| Formula | Symmetry | Case | Functional | Remark | Result | experiment |
|---|---|---|---|---|---|---|
| In2BaP2 | R-3m | - | PET-OMat-S+D3(BJ) (machine-learned potential) | - | G_VRH 31.31 GPa; VRH-averaged elastic modulus E 78.22 GPa; elastic stiffness c11 98.27 GPa; elastic stiffness c12 23.41 GPa; elastic stiffness c13 31.57 GPa; elastic stiffness c33 97.88 GPa | - |
| Gd2Rh6BC | Fm-3m | - | PBEsol+SOC | - | magnetic moment 1.38 Bohr magnetons per atom | - |
| AlIn4Sb3P2 | Cm | +1% biaxial strain in the (001) plane, other dimensions held | PET-OMAD-S (machine-learned potential) | - | softest optical mode frequency at q = 0 (negative if unstable) 38.62 cm⁻¹ | - |
| CdZnFr2I6 | P-3m1 | - | PET-MAD-S 1.6 (machine-learned potential) | - | formation enthalpy -1.28 eV per atom | - |
| ordered Sn0.2Si0.4Ge0.4 | Cm | - | DFT-PBEsol | - | volume 23.6 Å^3/atom | - |
| Ga4CdP4Se | R3m | - | DFT-r2SCAN | without LO-TO splitting | highest phonon wavenumber at q = 0 (without LO–TO splitting) 375 cm⁻¹ | - |
| BiIn2SbTe6 | Cm | - | HSE06+D3(BJ) | - | formation enthalpy -0.27 eV per atom | - |
| DyLuO4 | Cm | - | DFT-r2SCAN | - | maximum atom-resolved spin moment 4.850 μB | - |
| 2H-AlAgO2 | - | +1.5% biaxial strain in the (11-20) plane, other dimensions held | r²SCAN+D3(BJ) | - | static relative permittivity 10.2 | - |
| Cr4SeS7 | Cm | - | DFT (LDA) | doubtful: it includes the strain energy of another functional's geometry | formation enthalpy -0.83 eV per atom | - |
| cubic ZnO2 | - | - | PBEsol+D3 | - | volume 9.5 Å^3/atom | - |
| PbSrS2O8 | P-3m1 | - | DFT-HSE06 | - | ρ_calc 4.147 g cm⁻³; average nearest-neighbor distance 1.659 Å; unit-cell parameter a 5.359 Å; unit-cell edge length c 7.838 Å; average distance from the Pb site to its 6 nearest neighbors 2.525 Å | - |
| ordered Cd0.75Zn0.25O | Pm | - | BLYP | - | volume 16.4 Å^3/atom | - |
| FeRbF6 | R-3m | - | evGW0@r²SCAN | - | calculated energy gap 6.91 eV | - |
| 9R-ZnS | R3m | - | DFT (LDA) | - | volume 18.7 Å^3/atom | ZnS (10-layer polytype, P63mc): volume = 19.76 Å³/atom (diffraction) |
| Li2RbSb | Amm2 | - | CAM-B3LYP | - | calculated minimum direct energy gap 3.443 eV | - |